First-principles data

Calculations on wurtzite carborundum (started as wurtzite) with rSCAN (remark: doubtful: it includes the strain energy of another functional's geometry) yield an enthalpy of formation of -0.35 eV per atom. Experiment gives SiC (cubic, beta, F-43m) a formation enthalpy of -65.3 kJ/mol (298.15 K).
With rVV10, we obtain for SnZnO2 (tin zinc oxide) (P4mm) a length of lattice vector a of 3.920 angstrom, a c of 4.527 angstrom, a density of 5.160 g/cm^3 and an average distance from each atom to its closest neighbor of 2.091 angstrom.
With DFT (PBEsol), we obtain for alpha-ytterbium(II) hydride (remark: 4f levels left out) a calculated energy gap of 2.54 eV.
With DFT (r2SCAN), we obtain for intermetallic LiAg2Cd (Fm-3m) an average DOS within approximately ±0.2 eV of the Fermi level of 0.290 states/eV per atom and an average v_F of 12.29 10⁵ m/s.
With PBE+D3, we obtain for hexagonal gallium monosulfide a cell volume per atom of 21.9 Å³ per atom. When it is measured, the volume is 21.57 Å³/atom (diffraction).
Calculations on intermetallic GaAl (R-3m) (+1.5% biaxial strain in the (10-10) plane) with DFT (PBE) (remark: doubtful) yield a ΔE vs. the undeformed cell of 0.537 meV atom⁻¹ and a mean in-plane normal stress in the tension-positive convention of 0.225 GPa.
With PET-OMAD-S (machine-learned potential), we obtain for CSi7 (Pmm2) a softest optical mode frequency at q = 0 (negative if unstable) of 106.7 cm^-1.
Calculations on LaNiZnSi (lanthanum nickel zinc silicide) (Cmmm) with DFT (PBE) yield a cell volume per atom of 19.1 Å³ per atom.
With DFT (LDA), we obtain for tetragonal lead(II) titanate (+2.4% uniaxial strain along [110]) a ΔE vs. the undeformed cell of 5.147 meV atom⁻¹ and a uniaxial tensile stress (negative in compression) of 5.821 GPa.
With DFT (LDA), we obtain for RuFeTe4 (ruthenium iron telluride) (P2/m) (remark: without LO-TO splitting) a top zone-centre optical mode of 280 cm^-1.
With WC, we obtain for intermetallic Ti2CdPb (Pmmm) a cell volume per atom of 19.2 Å³ per atom.
With HSE06@PBE, we obtain for CdSnO2 (cadmium tin oxide) (Pmm2) (remark: doubtful: the step to a band edge, which was taken from another method's bands, may not hold here) a calculated lowest direct band-gap energy E_dir of 0.846 eV.
Calculations on WTiO4 (Pmmm) (+1.5% biaxial strain in the (100) plane) with vdW-DF2 yield an average DOS within approximately ±0.4 eV of the Fermi level of 0.513 states/eV per atom, a ΔE vs. the undeformed cell of 5.306 meV atom⁻¹ and a mean in-plane normal stress in the tension-positive convention of 4.945 GPa.
With DFT (PBEsol), we obtain for alpha-cristobalite germanium(IV) oxide a bulk modulus B of 24 GPa. In experiments on GeO2 (amorphous), the bulk modulus is 23.9 GPa.
With DFT (PBEsol), we obtain for TiSn3S8 (titanium tin sulfide) (R-3m) a m_e* of 0.57 m_0.
With DFT (LDA), we obtain for AlIn2Ga3N6 (aluminum indium gallium nitride) (Cm) a reciprocal of the direction-averaged inverse hole effective mass of 0.388 m_0.
With DFT (r2SCAN), we obtain for LiY2Si2 (lithium yttrium silicide) (P4/mbm) an average DOS within approximately ±0.2 eV of the Fermi level of 0.572 states/eV per atom.
Calculations on intermetallic Au2Ni2In (P3m1) with DFT (PBEsol) yield a cell volume per atom of 15.4 Å³ per atom.
Calculations on intermetallic Mg2LaPd9 (R-3m) with PET-OMat-S (machine-learned potential) yield an enthalpy of formation of -0.51 eV per atom.
With GW (G0W0 from PBEsol), we obtain for wurtzite zinc monoselenide a calculated lowest direct band-gap energy E_dir of 2.380 eV. In the lab, it shows a band gap of 2.8 eV (wurtzite).
Calculations on chalcopyrite lithium indium ditelluride (+3% biaxial strain in the (001) plane) with SevenNet-l3i5 (machine-learned potential) (remark: without LO-TO splitting) yield a top zone-centre optical mode of 281 cm^-1.
Calculations on CsRbPb2F6 (cesium rubidium lead fluoride) (P4/mmm) with DFT (PBEsol) yield a density of 5.667 g/cm^3, an average distance from each atom to its closest neighbor of 2.568 angstrom, a length of lattice vector a of 4.774 angstrom, a c of 9.600 angstrom and an average nearest-neighbor distance at the 2-coordinate F site of 2.394 angstrom.
Calculations on InGaAlP3 (P3m1) with PET-OMat-S (machine-learned potential) yield a softest optical mode frequency at q = 0 (negative if unstable) of 58.25 cm^-1.
With DFT (PBEsol), we obtain for Ba3Pb2O7 (barium lead oxide) (I4/mmm) an enthalpy of formation of -1.98 eV per atom.
Calculations on cadmium aluminum selenide (Fd-3m) with DFT (PBE) yield a cell volume per atom of 23.6 Å³ per atom. In experiments on CdAl2Se4 (I-4), the volume is 25.20 Å³/atom (diffraction).
With DFT (PBE), we obtain for GaAl6As6Sb (R3m) (-1.5% biaxial strain in the (0001) plane) a cell volume per atom of 23.9 Å³ per atom.
With DFT (PBE), we obtain for cubic barium zirconium oxide (Pm-3m) (started as Amm2) a cell volume per atom of 15.3 Å³ per atom. When it is measured, the volume is 14.73 Å³/atom (diffraction).
With DFT (PBE), we obtain for Pb4SnSe5 (I4/mmm) (remark: without LO-TO splitting) a top zone-centre optical mode of 139 cm^-1. In the lab, Pb0.8Sn0.2Se (alloy, Fm-3m) shows a highest zone-centre phonon of 49 cm⁻¹ (film, 300 K, infrared reflectance).
Calculations on silver aluminium oxide (R3m) with RPBE+D3+SOC yield a m_e* of 0.32 m_0.
Calculations on Li2V3BiO8 (C2/c) with PBE+U yield a highest spin magnetic moment among all atomic sites of 1.860 Bohr magnetons.
Calculations on Zn4HgTe5 (zinc mercury telluride) (Imm2) with Stillinger-Weber (force field) yield a bulk modulus B of 50 GPa.
With AM05, we obtain for HfSiO4 (F-43m) a calculated lowest direct band-gap energy E_dir of 5.096 eV.